Compound & Space group & Case & Theory & Remark & Result & measured \\
\hline
TiTaGe2Si2 & F222, #22 & (1 1 0) face, 6.3 Å thick & PBEsol & - & E_vac − E_F 4.66 eV & - \\
MoSeTe & P6_3mc, #186 & nanosheet, 2 monolayers & PBEsol & - & theoretical lowest direct band-gap energy E_dir 0.897 eV & - \\
PtNiSi2 & Pmc2_1, #26 & - & PBEsol & - & lattice parameter along the a axis 3.447 angstrom; b lattice parameter 5.778 angstrom; c 5.344 angstrom; density ρ 9.671 g/cm³; average nearest-neighbour interatomic distance 2.317 angstrom; minimum interatomic distance 2.296 angstrom & - \\
WMo3S3Se5 & P3m1, #156 & neutral V(S) (site 3 of 3), simulation box of 36 atoms & PBE+D3(BJ) & - & average outward displacement of the defect's nearest neighbors 0.009 angstrom; largest atomic shift in the host crystal 0.091 angstrom & - \\
Li2SnF6 & P-31m, #162 & - & r²SCAN & - & average volume per atom 10.6 A^3/atom & - \\
FeB & - & (010)-oriented film, t ≈ 7 Å, outermost Fe atoms replaced with Co & PBE & - & average nearest-neighbour interatomic distance 1.922 angstrom; thickness d from the bottommost to the topmost atom 5.778 angstrom; first-neighbor distance from a substitutional site to the film's host atoms 2.038 angstrom & - \\
Sr & - & (311)-oriented film, t ≈ 8 Å, outermost Sr atoms replaced with Pb & PBEsol & - & E_vac − E_F 2.76 eV & - \\
FeB-type MnB & Pnma, #62 & (0 0 1) face, 6.1 Å thick & r²SCAN & doubtful & E_vac − E_F 4.61 eV & - \\
In3PAsSb & Imm2 & - & r²SCAN & doubtful: it includes the strain energy of another functional's geometry & E_form -0.29 eV atom⁻¹ & - \\
Fe2SeTe & P4/nmm, #129 & nanosheet, 1L & PBE+D3(BJ) & - & E_form -0.04 eV atom⁻¹ & - \\
ThOSe & P4/nmm & (100) surface, 4.0 Å film & PBEsol & - & theoretical bandgap 2.76 eV & bulk ThOSe (P4/nmm): band gap = 1.65 eV (single crystal, single-crystal optical absorption) \\
RuVO4 & P2_1/c, #14 & (0 1 0) face, 7.2 Å thick & r²SCAN & - & D(E) averaged from about 0.2 eV below to about 0.2 eV above E_F 0.642 states/eV per atom & - \\
Al2PSb & P3m1, #156 & (11-20) face, 6.1 Å thick & PBEsol & - & average nearest-neighbour interatomic distance 2.418 angstrom; distance between the top and bottom atomic planes of the slab 4.907 angstrom; minimum interatomic distance 2.317 angstrom & - \\
BaPd2PAs & Cm, #8 & - & PBEsol & - & average volume per atom 20.8 A^3/atom & - \\
Eu4SeS3 & Pm-3m, #221 & - & MACE-MPA-0 (machine-learned potential) & - & bulk modulus K 49 GPa & - \\
rock-salt TaC & Fm-3m & - & PET-OMat-S (machine-learned potential) & - & average volume per atom 11.2 A^3/atom & volume = 11.04 Å³/atom (diffraction) \\
rock-salt NbC & - & (0 0 1) face, 8.9 Å thick & PBEsol & - & E_vac − E_F 3.66 eV & NbC (Fm-3m): work function = 3.8 eV \\
Mo3Re & P4/mmm, #123 & Ta(Mo) (next to 8 Mo), 4.17% Ta substitution & r²SCAN & - & lattice parameter along the a axis 4.445 angstrom; c 3.142 angstrom; mean dopant-site bond length (CN = 8) 2.741 angstrom; atomic volume change ΔΩ/Ω_0 0.403 % & - \\
GaAl2Sb3 & I-4m2, #119 & Ge(Sb) (next to 4 Al), 1/15 substitution & PBE & doubtful: it includes the strain energy of another functional's geometry & substitution energy E_sub 0.89 eV & - \\
CdZnTe2 & Cm, #8 & (0 1 0) face, 4.4 Å thick & HSE06@PBE & - & electron affinity χ 2.99 eV & - \\
SiO2 & P1, #1 & neutral Li(i), simulation box of 24 atoms & PBE & - & largest atomic shift in the host crystal 0.160 angstrom & - \\
CoFe & P4/mmm, #123 & neutral Fe(Co), biaxially strained by -3.6% in the (001) plane, cell of 32 atoms & PBEsol & - & D(E) averaged from about 0.4 eV below to about 0.4 eV above E_F 0.808 states/eV per atom; spin polarization near the Fermi level -49.49 %; net μ_spin per cell 70.24 μB; maximum atom-resolved spin moment 2.643 μB & - \\
TiS2 & Pca21 & - & HSE03 & - & theoretical bandgap 0.89 eV & TiS2 (CdI2 type, P-3m1): band gap = 0.3 eV (single crystal) \\
NaCl-type SnTe & - & neutral Te(Sn), simulation box of 32 atoms & r²SCAN & - & average outward displacement of the defect's nearest neighbors 0.080 angstrom; largest atomic shift in the host crystal 0.080 angstrom & - \\
Ge7Si3 & Cm & neutral Ge-on-Si antisite (site 2 of 3), 30-atom cell & PBEsol & - & average outward displacement of the defect's nearest neighbors 0.039 angstrom; largest atomic shift in the host crystal 0.042 angstrom & - \\
TiNbRuAl2 & I4mm, #107 & (1 1 0) face, 6.5 Å thick & r²SCAN & - & γ_surf 1.90 J/m2 & - \\
2H-LiNbS2 & - & (10-10) face, 14.4 Å thick & PBEsol & - & average nearest-neighbour interatomic distance 2.459 angstrom; distance between the top and bottom atomic planes of the slab 13.54 angstrom; minimum interatomic distance 2.396 angstrom & - \\
ScInSi2O7 & C2, #5 & Cd(In), 1/4 substitution & PBE & - & theoretical largest energy gap near the Fermi level 3.619 eV; theoretical ε(lowest unoccupied) − ε(highest occupied) 0.000 eV & - \\
Ni3In2Bi2 & C2/m & (010) surface, 10.4 Å film & PBE & - & γ_surf 0.82 J/m2 & - \\
PbZrSn2O8 & Cmm2, #35 & - & SevenNet-0+D3(BJ) (machine-learned potential) & - & E_form -1.95 eV atom⁻¹ & - \\
Na2CeYSe4 & C2/m, #12 & - & PW91 & - & net magnetization 0.12 Bohr magnetons per atom & - \\
VCo4Ni3Si4 & Pm & neutral Si-on-Ni antisite (site 3 of 3), 24-atom cell & PBE & - & D(E) averaged from about 0.4 eV below to about 0.4 eV above E_F 0.756 states/eV per atom & - \\